compound, space group, case, functional, remark, result, lab value
fluorite cadmium difluoride, -, "(111) surface plane, 19.0 Å film", PBEsol+D3(BJ), -, CBM depth below vacuum 5.48 eV, "CdF2 (fluorite, Fm-3m): electron affinity = 4 eV (single crystal, photoemission yield)"
SrCu2Sb2, "P4/nmm, tetragonal", "(100) surface plane, 9.0 Å film", r²SCAN+D4, doubtful: it includes the strain energy of another functional's geometry, E_surf 0.76 J m⁻², -
ordered GaP0.5Sb0.5, "R-3m, rhombohedral", "(11-20) surface plane, 5.6 Å film", DFT (PBE), -, vacuum work function 4.18 eV, -
Fe3Co, R-3m, "Ni substituting for Co, 20% Ni", DFT (PBE), -, electronic DOS in a window of about ±0.4 eV centered on the Fermi energy 0.768 states/eV per atom; spin polarisation near the Fermi level -20.25 %; M_tot per cell 45.01 μ_B; max. atomic spin moment m_s 2.507 μ_B, -
Hf3S4Se2, -, "Zr at the Hf position (Zr_Hf) (next to 5 S and 1 Se) in a sheet, 1 in 9", HSE06@PBE, -, theoretical max. energy gap near E_F 1.685 eV; theoretical highest occupied to lowest unoccupied eigenvalue gap 1.685 eV, -
zincblende aluminium arsenide, "F-43m, cubic", -, MS2, -, theoretical max. energy gap near E_F 1.802 eV; theoretical highest occupied to lowest unoccupied eigenvalue gap 1.802 eV, band gap = 2.16 eV (approximate)
Bi2OS2, P4/nmm, "sheet, 1 layer", r²SCAN+D3(BJ), -, theoretical electronic band gap 1.17 eV, "Bi2OS2 (P4/nmm): optical gap = 0.99 eV (from a Tauc plot that assumes a direct transition, at an unstated temperature, by diffuse reflectance, on a powder)"
TiMoP2, "Imm2, orthorhombic", -, SevenNet-l3i5 (machine-learned potential), -, VRH shear modulus G 71.67 GPa; aggregate Young's modulus Y (VRH) 187.8 GPa; Poisson's ratio from the Hill-averaged bulk and shear moduli 0.310; longitudinal wave velocity of the polycrystalline aggregate 6.735 km s⁻¹; v_t (polycrystal) 3.531 km s⁻¹; Debye temperature derived from elastic moduli 478.3 K, -